Calculated properties

Crystal, Symmetry, Case, Theory, Remark, Atomic volume [Å³ per atom], measured
zinc germanium dinitride (ZnGeN2), I-42d, -, r²SCAN, -, 11, ZnGeN2 (Pna21): volume = 11.40 Å³/atom (diffraction)
NbVW, P-3m1, -, HISS, doubtful: it relaxed to a cell whose proportions differ from the given one's by over 8%, 16, -
AlMgSrZn, F-43m, 1.5 GPa, r²SCAN, -, 23, -
Pt4SnZr, F-43m, -, BEEF-vdW, -, 18, -
palladium monosilicide (PdSi), Pm-3m, -, PET-MAD-S 1.6 (machine-learned potential), -, 14, PdSi (Pnma): volume = 14.51 Å³/atom (diffraction)
SnAsS3, R-3, -, optB88-vdW, -, 26, -
La2O6SrTi, R-3, -, r2SCAN+rVV10, -, 14, -
NNaRb2, C2, -, WC, -, 29, -
Ag2AsCu4PS8, Pm, -, PBEsol, -, 18, -
Na2YAuI5Br, P1, -, HSE06, -, 39, -
Ge2AlTaO6, R-3m, -, MACE-MPA-0 (machine-learned potential), -, 12, -
HfN4Zr3, Pmm2, -, r2SCAN+D3(BJ)-ATM, -, 12, -